GeSi6 (#160), under biaxial strain of +2% in the (0001) plane by GFN1-xTB (tight binding) -> calculated VBM–CBM gap 0.38 eV
Cs2MgH2F2 (I4/mmm) by DFT-PBE -> calculated VBM–CBM gap 3.85 eV
AlO7Si2Y (#12) by revTPSS -> calculated VBM–CBM gap 4.64 eV
Ge2InSbTe5 (Cm), +1.5% biaxial strain in the (100) plane by HSE06@PBE -> calculated VBM–CBM gap 0.61 eV
alpha-AlLiO2 (#166) by GW (G0W0 from PBE) -> calculated VBM–CBM gap 8.94 eV
CTlZr2 MAX phase, under biaxial strain of +3% in the (11-20) plane by DFT-PBE -> calculated VBM–CBM gap 0.00 eV
Al2BiLaO6 (#155) by DFT-HSE06 -> calculated VBM–CBM gap 3.77 eV
Mo2S6W (#8) by HSE06@PBE -> calculated VBM–CBM gap 1.30 eV
baddeleyite-type NOTa, ε_[100] = +3%, uniaxial by HSE06@PBE -> calculated VBM–CBM gap 3.36 eV [experiment: unstrained NOTa (P21/c): band gap 2.37 eV (powder, optical)]
SiCO4 (C2221) by DFT-PBEsol -> calculated VBM–CBM gap 6.44 eV
Rb4Pd3Ni3S8 (C2), -1% biaxial strain in the (001) plane by DFT-PBEsol -> calculated VBM–CBM gap 0.78 eV
AlGaSb2 (#12), under biaxial strain of +1% in the (001) plane by DFT-PBE -> calculated VBM–CBM gap 0.00 eV
Ba3Sn2 (#96), ε_[001] = +0.5%, uniaxial by PBE0@PBE (remark: doubtful: the k-points may have missed a band edge, or a crossing of bands) -> calculated VBM–CBM gap 1.46 eV
In2O6W (#136), under biaxial strain of -2% in the (001) plane by DFT-PBE -> calculated VBM–CBM gap 1.46 eV
zinc-blende GeSi by AM05 -> calculated VBM–CBM gap 0.63 eV [experiment: Si0.5Ge0.5 (alloy, amorphous): optical gap 1.43 eV (film, hydrogenated a-Si,Ge:H, about 50 at.% Ge, magnetron sputtered, Tauc plot)]
CGeSi2 (#187), at a pressure of 8 GPa by DFT-r2SCAN -> calculated VBM–CBM gap 0.00 eV
C2Pb5Si3 (#8) by DFT-r2SCAN -> calculated VBM–CBM gap 0.00 eV
BiF6K (#132), at a pressure of 8 GPa by DFT-PBEsol -> calculated VBM–CBM gap 3.03 eV
CuGeO2 (#129), at a pressure of 5 GPa by DFT-r2SCAN -> calculated VBM–CBM gap 0.00 eV
PbSe2Zn (#166), ε_biax = -3.6% in the (0001) plane, all other strains zero by revPBE+D3(BJ) -> calculated VBM–CBM gap 0.00 eV
Cd2SeTe2Zn (#156) by r2SCAN+rVV10 -> calculated VBM–CBM gap 0.82 eV
AlAs2B (#164) by DFT-HSE06 -> calculated VBM–CBM gap 0.00 eV
Ga2SSe3Tl2 (#156) by r2SCAN+D3(BJ) -> calculated VBM–CBM gap 0.20 eV
hexagonal AlO3Y by GW (G0W0 from PBE) -> calculated VBM–CBM gap 5.40 eV